According to HSE06 hybrid DFT, MgCdTe2 (Cm) has an average distance between Mg and its 4 nearest neighbours of 2.799 Å.
At the HSE06 hybrid DFT level, CdAl2GeSbAs3 (Cm, #8) shows a V/N of 25.4 Å³/atom.
According to TASK, SrCaI4 (Cmmm) has a calculated electronic band gap of 5.29 eV.
According to r2SCAN meta-GGA, CaMg5Se6 (C2/m, #12) (+1% (100) biaxial strain, out-of-plane dimension fixed) has a lowest optical phonon frequency at Γ (imaginary shown as negative) of 88.29 cm⁻¹, a ⟨ε∞⟩ of 5.687 and a direction-averaged n(0) of 2.385.
According to r2SCAN meta-GGA, LiPtAl2 (Fm-3m, #225) has a resistivity ρ at 300 K of 6.3 micro-ohm cm.
According to r2SCAN+D3(BJ)-ATM, BaTa2F6 (P-31m) has a me* of 0.24 m₀.
According to r2SCAN meta-GGA, Au3Ag2 (C2/m, #12) (+2.4% isotropic strain within the (001) plane) (remark: doubtful) has a strain-induced change in total energy of 5.936 meV atom⁻¹.
At the r2SCAN meta-GGA level, Al4SbP3 (Amm2) shows an enthalpy of formation of -0.55 eV atom⁻¹.
According to PET-MAD-S 1.6 (machine-learned potential), Ga4AlN4Sb (Imm2) has an enthalpy of formation of -0.41 eV atom⁻¹.
According to SCAN+rVV10, SrAg5 (P6/mmm, #191) has a V/N of 21.1 Å³/atom. Experimentally, it has a volume of 21.29 Å³/atom (diffraction).
At the r2SCAN meta-GGA level, In2BNP2 (Cm, #8) (lattice parameters set to Ga2BNP2 values) shows a mean density of states in a window of roughly ±0.2 eV centred on EF of 0.029 states/eV per atom.
According to PET-MAD-S 1.6 (machine-learned potential), Y2La4Pd3Pt3 (I4/mmm, #139) has a G_Hill of 16.96 GPa, a Young's modulus (Voigt–Reuss–Hill average) of 47.79 GPa, an elastic stiffness constant C11 of 112.3 GPa, an elastic stiffness constant C12 of 82.87 GPa, an elastic stiffness constant C13 of 67.19 GPa and an elastic stiffness constant C33 of 127.4 GPa.